Calculated properties

CuSn₃ (space group C2/m) (at p = 4 GPa) was studied in LDA, where its volume equals 21.2 Å³ per atom. Within PBEsol, MgScAlO₄ (space group R3m) (under uniaxial strain of +1.6% in the [112̄0] direction) is found to have a volume of 10.8 Å³ per atom. rutile HfO₂ ((001) biaxial strain, ε∥ = +3%, ε⊥ = 0) was studied in PBE (remark: without LO-TO splitting), where its ω_max(Γ) equals 702 cm-1. In experiments on unstrained HfO2 (P21/c), the highest zone-centre phonon is 773 cm⁻¹ (Raman scattering). Within LDA, Ni₃SO₆ (space group R3) (remark: not the ground state) is found to have a net magnetic moment μ of 0.60 μB per atom. Within r2SCAN, Hf₂Ag (space group I4/mmm) is found to have an average DOS within approximately ±0.2 eV of the Fermi level of 0.358 states/eV per atom and a mean Fermi velocity ⟨vF⟩ of 5.044 10⁵ m/s. Within r2SCAN+D4, In₂BSb₃ (space group Imm2) is found to have an average DOS within approximately ±0.2 eV of the Fermi level of 0.046 states/eV per atom. Ni₂Cu₉Ga₂Sb (space group Amm2) was studied in PBE, where its net magnetic moment μ equals 0.00 μB per atom. PbZnS₂ (space group R3̄m) was studied in LDA, where its bulk modulus equals 31 GPa. Within MS2, ErAs (space group Fm-3m) is found to have a net magnetic moment μ of 1.45 μB per atom. tetragonal WSi₂ (under uniaxial strain of -1.2% in the [110] direction) was studied in PET-OMAD-S (machine-learned potential), where its volume equals 13.3 Å³ per atom. Measurements on unstrained WSi2 (I4/mmm) find a volume of 13.48 Å³/atom (diffraction). Within PBEsol, LiBiPCl (space group Pmn2₁) (remark: without LO-TO splitting) is found to have an ω_max(Γ) of 307 cm-1. Mg₅Zn₂O₇ (space group R3̄m) (under uniaxial strain of +1.5% in the [112̄0] direction) was studied in rigid-ion Morse (force field), where its volume equals 9.5 Å³ per atom.